Compound	Symmetry	experimental value	Method	Calculated VBM–CBM gap [eV]
MoSSe	P-3m1	MoSSe (P3m1): optical gap 1.78 eV (film, 1 layer, 0 K, photoluminescence of the neutral exciton)	LDA	0.49